First-principles data

DFT-r2SCAN gives MoO2F2 (R32) a magnetization M of 0.00 Bohr magnetons per atom. r2SCAN+rVV10 gives trigonal Cs$_3$H$_2$I (No. 164) a volumetric mass density of 3.76 g cm⁻³, an energy relative to competing phases of 45 meV per atom and a cohesive energy of the solid of 2.16 eV atom⁻¹. phonons alone in PBEsol, with the spins held in order, at 300 K predicts that rhombohedral Pd$_3$Fe (No. 166) has a phonon contribution to the electrical resistivity at 300 K of 4.15 micro-ohm cm and an electronic mean free path ℓ (300 K, phonon scattering only) of 58.1 nm. r2SCAN+rVV10 gives orthorhombic PdSiSe (No. 29) a volumetric mass density of 6.69 g cm⁻³, an energy relative to competing phases of 119 meV per atom and a cohesive energy of the solid of 4.47 eV atom⁻¹. DFT-r2SCAN predicts that rhombohedral Ti$_2$Zr$_5$N$_6$H$_2$ (No. 166) has a volume of 10.8 Å^3/atom. r2SCAN+rVV10 predicts that ZnSeO3 (Pnma) has a volume of 11.3 Å^3/atom. Measurements on ZnSeO3 (Pbca) find a volume of 13.40 Å³/atom (diffraction). DFT-r2SCAN predicts that trigonal Fe$_2$Ba$_4$Li$_2$KH$_{15}$ (No. 164) has a ΔE$_f$ of -0.46 eV atom⁻¹. DFT-HSE06 predicts that GdBiV2O8 (I-4m2) has a calculated energy band gap of 4.12 eV. Experiment gives GdBiV2O8 (alloy, I41/amd) a band gap of 2.6 eV (diffuse reflectance). DFT-HSE06 gives HfSn3O8 (Pmmm) a calculated direct gap E$_g$^dir of 3.43 eV and a calculated SOC-corrected band gap of 3.43 eV. DFT-HSE06 predicts that Rb2BaGeTe4 (P212121) has a calculated direct gap E$_g$^dir of 1.87 eV. Boltzmann equation in r2SCAN gives beta-yttrium disilicate (temperature: 300) a Tr(κ$_L$)/3 at 300 K from DFT (r2SCAN) and the Boltzmann transport equation of 8.42 W/m·K, a lowest directional κ$_L$ at 300 K (r2SCAN) of 6.23 W/m·K, a lattice thermal conductivity anisotropy κ$_{max}$/κ$_{min}$ at 300 K (r2SCAN) of 1.7, a r2SCAN average phonon linewidth-to-frequency ratio at 300 K of 1.7 % and a fraction of the phonon thermal conductivity carried by interband tunneling at 300 K (r2SCAN BTE) of 3.41 %. As measured, Y2Si2O7 (C2/m) has a thermal conductivity of 5.4 W/(m K) (295 K). DFT-HSE06 predicts that tetragonal Cu$_4$Si$_5$S$_8$ (No. 119) has a ΔE$_f$ of -0.46 eV atom⁻¹.